crystal & symmetry & method & remark & magnetization M [μ_B/atom] & experiment \\
\hline
BAsF$_{6}$ & P6$_{3}$/mmc & r2SCAN+rVV10 & - & 0.0 & - \\
Mo$_{7}$B$_{2}$ & C2/m & r2SCAN & - & 0.0 & - \\
SrMo$_{2}$O$_{4}$ & P4/mmm & r2SCAN+rVV10 & - & 0.0 & - \\
Mn$_{3}$NiSi & P2$_{1}$3 & r2SCAN & - & 0.0 & - \\
AlGeBi & Cc & r2SCAN & - & 0.0 & - \\
FeHfNS$_{2}$ & I4/mmm & r2SCAN+rVV10 & - & 0.0 & - \\
CsLiMgH$_{4}$ & P6$_{3}$mc & r2SCAN & - & 0.0 & - \\
Cr$_{2}$Sn & Fmmm & r2SCAN & - & 0.0 & - \\
Ag2MnCO2F6 & P-1 & r2SCAN & the magnetic order is undecided & 0.2 & - \\
YCo$_{4}$Al & Cccm & r2SCAN & - & 1.0 & YCo4Al (alloy, P6/mmm): saturation moment per atom = 0.7 μB (4 K, magnetisation to 9 T) \\
NiF$_{4}$ (nickel tetrafluoride) & C2/m & r2SCAN+U+rVV10 & the magnetic order is undecided & 0.2 & - \\
Ag$_{2}$Ir$_{2}$O$_{5}$ & Cmcm & r2SCAN & - & 0.0 & - \\
Sr5C2Te & Cm & r2SCAN & the magnetic order is undecided & 0.1 & - \\
Ir2VO6 & P42/mnm & r2SCAN & - & 0.0 & - \\
Cu$_{2}$Ru$_{2}$O$_{5}$ & P4/mmm & r2SCAN & - & 0.0 & - \\
Sr$_{2}$ZnI$_{6}$ & C2/m & r2SCAN & - & 0.0 & - \\